Simulation summary

According to r²SCAN, Sc6Zn5Si (Cmmm, #65) has an atomic volume of 18.3 A^3/atom. According to HSE, Cu2ZnGeTe4 (Ama2, #40) (remark: doubtful: it includes the strain energy of another functional's geometry) has a ΔE relative to the I-42m configuration of 2.738 meV per atom. According to HSE, RbK2Ag3C6 (C2/m, #12) has a theoretical Eg^dir of 3.752 eV and a hole effective mass (harmonic mean over directions) of 1.047 m₀. Experiment gives In0.6Al0.4P (alloy, P63mc) a band gap of 2.23 eV (nanostructure, 300 K, photoluminescence). According to optPBE-vdW, ordered In0.6Al0.4P (R3m, #160) (biaxially strained by -3% in the (11-20) plane) has a theoretical Eg^dir of 1.267 eV. According to HSE06+D3(BJ), a two-dimensional (2D) nanosheet of ordered GaTe0.25Se0.25S0.5 has a theoretical bandgap of 2.41 eV. At the r²SCAN-L level, Fe2TlSe2 (I4/mmm) shows a density of states N(E) averaged over approximately EF ± 0.2 eV of 0.412 states/eV per atom, a spin polarisation near the Fermi level of 41.74 % and a largest on-site spin moment of 2.713 μ_B. According to GGA-PBEsol, MgTe (R3m, #160) has a shear modulus (VRH average) of 11.31 GPa, a Hill-averaged Young's modulus of 30.73 GPa, an elastic stiffness coefficient c11 of 52.70 GPa, an elastic stiffness coefficient c12 of 30.21 GPa and an elastic stiffness coefficient c13 of 25.80 GPa. At the GW (G0W0 from r²SCAN) level, CsRb2ReO4 (I-4, #82) shows a theoretical bandgap of 4.42 eV. At the PET-MAD-S 1.6 (machine-learned potential) level, CoPtPd2Si5 (P3m1, #156) (uniaxial strain ∥ [0001]: -1.5%) shows a total energy per atom referenced to zero strain of 1.436 meV per atom and a σ_uniaxial (tensile > 0) of -1.633 GPa. According to r²SCAN-L, O (I4/mmm) (at 4 GPa, started as I4/mmm) has a density of states N(E) averaged over approximately EF ± 0.2 eV of 0.379 states/eV per atom and an average electron speed at the Fermi level of 5.640 10⁵ m/s. According to PET-OMat-S (machine-learned potential), ScHfAu4 (C2/m) has a lowest Γ-point phonon frequency excluding acoustic modes (imaginary reported as negative) of 72.17 1/cm. At the LDA (VWN) level, Ta4Ti5 (I4/mmm) shows a density of states N(E) averaged over approximately EF ± 0.2 eV of 1.908 states/eV per atom. At the HSE level, TaCoRu (P6_3/mmc, #194) shows a density of states N(E) averaged over approximately EF ± 0.2 eV of 0.381 states/eV per atom, a shear modulus (VRH average) of 132.2 GPa, a Hill-averaged Young's modulus of 344.3 GPa, a Poisson's ratio (Hill) of 0.302, an isotropic aggregate VP of 5.766 km s⁻¹ and a shear sound speed (polycrystalline) of 3.069 km s⁻¹. According to GGA-PBEsol, Lu2C2N4O (C2/c) has a theoretical Eg^dir of 3.663 eV. According to r²SCAN, ScHfP (P4/nmm, #129) has a density of states N(E) averaged over approximately EF ± 0.2 eV of 0.731 states/eV per atom, a shear modulus (VRH average) of 64.12 GPa, a Hill-averaged Young's modulus of 162.9 GPa, an elastic stiffness coefficient c11 of 166.1 GPa, an elastic stiffness coefficient c12 of 95.24 GPa and an elastic stiffness coefficient c13 of 77.15 GPa. At the r²SCAN+rVV10 level, HfPt2Se6 (C2/m, #12) shows a formation energy from the elements of -0.78 eV per atom. At the M05 level, CdI2-type SiS2 shows a spectral reflectance at 589 nm of 19.20 %, a n(589 nm) of 2.560, an optical constant k at λ = 589 nm of 0.000, a n(193 nm) of 3.802 and an optical constant k at λ = 193 nm of 1.161. At the v2-sregTM level, Al2B2P3Sb (R3m, #160) shows a conduction-band effective mass of 0.37 m₀. According to GGA-PBEsol, Al4SiC4 (P6_3mc, #186) (-3% biaxial strain parallel to (0001), zero out-of-plane strain) has a conduction-band effective mass of 0.33 m₀. In the lab, unstrained ScNbO4 (monoclinic wolframite-type, P2/c) shows a band gap of 4.8 eV (powder, UV-vis diffuse reflectance). According to HSE, ScNbO4 (P-4m2, #115) (keeping the YNbO4 lattice) has a theoretical bandgap of 3.27 eV. According to MS-PBEl, Ta2AuAg (Pmma, #51) has a density of states N(E) averaged over approximately EF ± 0.2 eV of 0.844 states/eV per atom. At the BEEF-vdW level, IrNiAg2Al6 (Amm2, #38) (remark: doubtful: it includes the strain energy of another functional's geometry) shows a formation energy from the elements of -0.25 eV per atom. According to PET-OMat-S (machine-learned potential), BeSiP2 (Amm2, #38) has an atomic volume of 16.8 A^3/atom. At the r²SCAN+D3(BJ) level, C4H5ClN2O4 (P2_1/c, #14) (at p = 4.5 GPa) shows a conduction-band effective mass of 2.45 m₀. According to Stillinger-Weber (force field), Cd2HgS3 (Cc, #9) has an atomic volume of 24.9 A^3/atom. According to r²SCAN+D3(BJ), CCl2F3I (Cmce, #64) (uniaxial strain ∥ [001]: -1.2%) has a cell length a of 6.918 Å, a lattice constant b of 8.037 Å, a cell parameter along the c axis of 21.08 Å, a ρ of 3.024 g/cc, a mean nearest-neighbour distance of 1.783 Å and a shortest F–neighbor distance in the first coordination shell of 1.310 Å. At the rigid-ion Morse (force field) level, SrTi3O7 (P2_1/m, #11) (+2% [100] uniaxial strain, lateral dimensions fixed) shows a total energy per atom referenced to zero strain of 3.186 meV per atom and a σ_uniaxial (tensile > 0) of 3.937 GPa. According to GGA-PBEsol, ordered Al0.5In0.5 (Pmmn, #59) (remark: doubtful: the k-mesh, or the interpolation on it, may be too coarse) has a density of states N(E) averaged over approximately EF ± 0.4 eV of 0.440 states/eV per atom. According to HSE, ordered K0.5Na0.5SrCl3 (R3, #146) (biaxially strained by -1.6% in the (10-10) plane) (remark: doubtful) has a hole effective mass (harmonic mean over directions) of 1.603 m₀. According to TM, InSbSe (Cm, #8) has a conduction-band effective mass of 0.26 m₀. At the PET-OMat-S (machine-learned potential) level, Hf2Co2Zn (P4/mbm, #127) shows a lowest Γ-point phonon frequency excluding acoustic modes (imaginary reported as negative) of -65.26 1/cm. At the MEAM (force field) level, CoFe7 (Fm-3m, #225) shows a shear modulus (VRH average) of 52.97 GPa, a Hill-averaged Young's modulus of 145.2 GPa, an elastic stiffness coefficient c11 of 217.6 GPa, an elastic stiffness coefficient c12 of 172.0 GPa, an elastic stiffness coefficient c44 of 92.05 GPa and a Poisson's ratio (Hill) of 0.371.